Benchmark for jeppeite (K2Ti6O13)

Band gap. Calculations give 2.91 eV with HLE17, on the r2SCAN structure, 9.93 eV with LC-ωPBE, on the r2SCAN structure, 2.91 eV with DFT (PBEsol), 4.22 eV with PBEsol with its own U and V, on the r2SCAN structure, 2.79 eV with rVV10, 2.83 eV with DFT (PBE), 5.17 eV with DD-r2SCANH, on the r2SCAN structure, 2.87 eV with vdW-DF3-opt2, 2.96 eV with DFT-LDA, 3.29 eV with r2SCAN meta-GGA, 2.85 eV with optB88-vdW, 2.79 eV with revPBE, 2.78 eV with RPBE and 5.31 eV with PBE0. Measurements give 3.5 eV (powder).

Volume. Calculations give 12.6 Å³/atom with SCAN, 13.01 Å³/atom with DFT (PBE), 12.83 Å³/atom with revTPSS, 12.69 Å³/atom with MS2, 12.58 Å³/atom with r2SCANh, 12.44 Å³/atom with r2SCAN0, 12.16 Å³/atom with DFT-LDA, 12.32 Å³/atom with HSEsol, 12.62 Å³/atom with HSE06 hybrid DFT, 12.61 Å³/atom with PBE0, 12.69 Å³/atom with r2SCAN meta-GGA, 12.63 Å³/atom with vdW-DF-cx, 12.57 Å³/atom with DFT (PBEsol) and 12.93 Å³/atom with B3LYP. Experiment gives 12.73 Å³/atom (diffraction).